MoCuI₄ (Pmc2₁, No. 26)
functional: HSE06+D3
maximum local magnetic moment: 2.15 Bohr magnetons
magnetization: 0.00 T
min(E_non-FM) − E_FM: -234 meV per magnetic atom

NiSr₂SbO₆ (I4/m, No. 87)
functional: r²SCAN
maximum local magnetic moment: 0.93 Bohr magnetons
magnetization: 0.10 T
min(E_non-FM) − E_FM: 2 meV per magnetic atom

Fe₂Na₃O₆ (C2, No. 5)
functional: r²SCAN
remark: the magnetic order is undecided
maximum local magnetic moment: 3.03 Bohr magnetons
magnetization: 0.09 T
min(E_non-FM) − E_FM: -81 meV per magnetic atom

LiFeF4 (Cm)
functional: r2SCAN+U
maximum local magnetic moment: 3.92 Bohr magnetons
magnetization: 0.00 T
min(E_non-FM) − E_FM: -50 meV per magnetic atom

Ni10O11 (C2/m)
functional: r2SCAN+U
maximum local magnetic moment: 1.75 Bohr magnetons
magnetization: 0.00 T
min(E_non-FM) − E_FM: -56.2 meV per magnetic atom

GdCs₅O₄ (I-4, No. 82)
functional: GGA-PBE
maximum local magnetic moment: 6.74 Bohr magnetons
magnetization: 0.27 T
min(E_non-FM) − E_FM: 0.0 meV per magnetic atom

LiBaMn3N3 (P4/nmm)
functional: r²SCAN
maximum local magnetic moment: 3.32 Bohr magnetons
magnetization: 0.00 T
min(E_non-FM) − E_FM: -695 meV per magnetic atom

Sn₃RuCo₂Hf₃ (P-62m, No. 189)
functional: r²SCAN
maximum local magnetic moment: 1.22 Bohr magnetons
magnetization: 0.00 T
absolute value of the spin polarization at E_F: 0.0 %
min(E_non-FM) − E_FM: -66 meV per magnetic atom

Lu₂C (R-3m, No. 166)
functional: r²SCAN
maximum local magnetic moment: 0.01 Bohr magnetons
magnetization: 0.03 T
absolute value of the spin polarization at E_F: 33 %
min(E_non-FM) − E_FM: 4 meV per magnetic atom

FeCsO₂ (I-42d, No. 122)
functional: r2SCAN+U
maximum local magnetic moment: 3.67 Bohr magnetons
magnetization: 0.00 T
min(E_non-FM) − E_FM: -343.7 meV per magnetic atom
experiment: FeCsO2 (Pbca): ordered moment = 3.9 μB (for Fe, neutron powder diffraction)

Li₂I₂O₈ (P1, No. 1)
functional: r²SCAN
maximum local magnetic moment: 0.57 Bohr magnetons
magnetization: 0.00 T
min(E_non-FM) − E_FM: -1 meV per magnetic atom

RhNiF₇ (C2/m, No. 12)
functional: r2SCAN+U
maximum local magnetic moment: 1.68 Bohr magnetons
magnetization: 0.00 T
min(E_non-FM) − E_FM: -11 meV per magnetic atom

Fe₃Na₂O₅ (P-3m1, No. 164)
functional: r2SCAN+U
remark: the magnetic order is undecided
maximum local magnetic moment: 4.03 Bohr magnetons
magnetization: 0.07 T
absolute value of the spin polarization at E_F: 72 %
min(E_non-FM) − E_FM: -23 meV per magnetic atom

ReCoAl2 (Fm-3m)
functional: r²SCAN
maximum local magnetic moment: 0.63 Bohr magnetons
magnetization: 0.17 T
absolute value of the spin polarization at E_F: 54 %
min(E_non-FM) − E_FM: 30 meV per magnetic atom

Ni₄Nb₃Sb₄ (P-43m, No. 215)
functional: r²SCAN
maximum local magnetic moment: 0.23 Bohr magnetons
magnetization: 0.07 T
absolute value of the spin polarization at E_F: 32 %
min(E_non-FM) − E_FM: 2 meV per magnetic atom

V₂Fe₂O₅F₃ (Pm, No. 6)
functional: r2SCAN+U
maximum local magnetic moment: 3.69 Bohr magnetons
magnetization: 0.00 T
min(E_non-FM) − E_FM: -36 meV per magnetic atom

Cs2NiO2(O2) (C2/c)
functional: r2SCAN+U
maximum local magnetic moment: 0.78 Bohr magnetons
magnetization: 0.07 T
min(E_non-FM) − E_FM: -2 meV per magnetic atom

Co₃Te₂Se₂ (C2/m, No. 12)
functional: r2SCAN+rVV10
maximum local magnetic moment: 1.90 Bohr magnetons
magnetization: 0.00 T
absolute value of the spin polarization at E_F: 0.0 %
min(E_non-FM) − E_FM: -53 meV per magnetic atom

VMn₂O₅ (C2/c, No. 15)
functional: r2SCAN+U
maximum local magnetic moment: 4.11 Bohr magnetons
magnetization: 0.00 T
min(E_non-FM) − E_FM: -12 meV per magnetic atom

OsAlLi₄O₆ (C2, No. 5)
functional: r²SCAN
maximum local magnetic moment: 1.39 Bohr magnetons
magnetization: 0.00 T
min(E_non-FM) − E_FM: -18 meV per magnetic atom

Co₂LiTeO₆ (R3, No. 146)
functional: r2SCAN+U
remark: the magnetic order is undecided
maximum local magnetic moment: 2.59 Bohr magnetons
magnetization: 0.35 T
min(E_non-FM) − E_FM: 0.0 meV per magnetic atom

Mo₂Hf₂I₅Cl₉ (P1, No. 1)
functional: r2SCAN+U
maximum local magnetic moment: 2.15 Bohr magnetons
magnetization: 0.00 T
min(E_non-FM) − E_FM: -107.6 meV per magnetic atom

Mn₂CsAsPo (P4/mmm, No. 123)
functional: r2SCAN+rVV10
maximum local magnetic moment: 4.09 Bohr magnetons
magnetization: 0.00 T
min(E_non-FM) − E_FM: -319 meV per magnetic atom

dicalcium ferrite (Pmc2₁, No. 26)
functional: r2SCAN+U+rVV10
maximum local magnetic moment: 3.83 Bohr magnetons
magnetization: 0.00 T
min(E_non-FM) − E_FM: -226.8 meV per magnetic atom
experiment: Ca2Fe2O5 (Pnma): ordered moment = 4.5 μB (for Fe, 4.2 K)

NiUAs (P6₃/mmc, No. 194)
functional: r²SCAN
maximum local magnetic moment: 2.34 Bohr magnetons
magnetization: 0.00 T
absolute value of the spin polarization at E_F: 0.0 %
min(E_non-FM) − E_FM: -53.4 meV per magnetic atom

AgMn₂AsSe (Cm, No. 8)
functional: r2SCAN+rVV10
maximum local magnetic moment: 4.15 Bohr magnetons
magnetization: 0.00 T
min(E_non-FM) − E_FM: -275 meV per magnetic atom

MnLiP₂O₇ (C2, No. 5)
functional: r2SCAN+U
maximum local magnetic moment: 3.33 Bohr magnetons
magnetization: 0.00 T
min(E_non-FM) − E_FM: -1 meV per magnetic atom

V₄KC₃O₂ (R-3m, No. 166)
functional: r²SCAN
maximum local magnetic moment: 0.89 Bohr magnetons
magnetization: 0.00 T
absolute value of the spin polarization at E_F: 0.0 %
min(E_non-FM) − E_FM: -67 meV per magnetic atom

CrCuTe₂ (R3m, No. 160)
functional: r²SCAN
remark: the magnetic order is undecided
maximum local magnetic moment: 3.27 Bohr magnetons
magnetization: 0.37 T
absolute value of the spin polarization at E_F: 68 %
min(E_non-FM) − E_FM: 3.6 meV per magnetic atom

MnVB₂O₆ (R-3, No. 148)
functional: GGA-PBE
maximum local magnetic moment: 3.88 Bohr magnetons
magnetization: 0.75 T
absolute value of the spin polarization at E_F: 100 %
min(E_non-FM) − E_FM: 27 meV per magnetic atom

Li2NiSiO4 (Fmm2)
functional: r2SCAN+U
maximum local magnetic moment: 1.66 Bohr magnetons
magnetization: 0.00 T
min(E_non-FM) − E_FM: -2 meV per magnetic atom

potassium ferrite (P3₂21, No. 154)
functional: r2SCAN+U
maximum local magnetic moment: 3.66 Bohr magnetons
magnetization: 0.00 T
min(E_non-FM) − E_FM: -345 meV per magnetic atom
experiment: KFeO2 (Pbca): ordered moment = 3.91 μB (for Fe)